First-principles data

crystal, space group, case, functional, result, experimental value
hafnium tantalum titanium silicide (HfTaTi2Si4), Pmmm, -, DFT-PBEsol, V/N 15.2 Å³/atom, -
L12 NiPt3, -, -, DFT (LDA), electronic DOS in a window of about ±0.2 eV centered on the Fermi energy 1.599 states/eV per atom; mean carrier speed at the Fermi energy 3.114 10⁵ m/s; spin polarization around the Fermi energy -36.51 %; G_H 103.6 GPa; VRH-averaged elastic modulus E 278.2 GPa; elastic stiffness constant C11 390.1 GPa, -
yttrium tantalum oxide (YTaO4), I41md, -, DFT-PBE, V/N 13.5 Å³/atom, YTaO4 (P2/c): volume 12.21 Å³/atom (diffraction)
tungsten sulfide (WS3), Pm-3m, -, PET-MAD-S 1.6 (machine-learned potential), G_H 32.47 GPa; VRH-averaged elastic modulus E 89.37 GPa; elastic stiffness constant C11 242.2 GPa; elastic stiffness constant C12 59.38 GPa; elastic stiffness constant C44 13.39 GPa, -
cubic perovskite SrFeO3, Pm-3m, -, DFT-r2SCAN, net magnetization 0.76 μB per atom, "saturation moment per atom 0.7 μB (in a saturating field, 4 K, pulsed-field magnetization along [111])"
rhenium oxide (ReO3), P6322, under biaxial strain of +3% in the (0001) plane, DFT-r2SCAN, V/N 11.7 Å³/atom, unstrained ReO3 (Pm-3m): volume 13.02 Å³/atom (diffraction)
lutetium tantalum oxide (LuTaO4), I-4m2, -, DFT-PBEsol, bulk modulus B 180 GPa, -
Cs2RbAsBr6, Fm-3m, "(001)-plane biaxial strain: +1.5%, cell clamped out of plane", DFT-PBEsol, electron effective mass m* 0.47 mₑ, -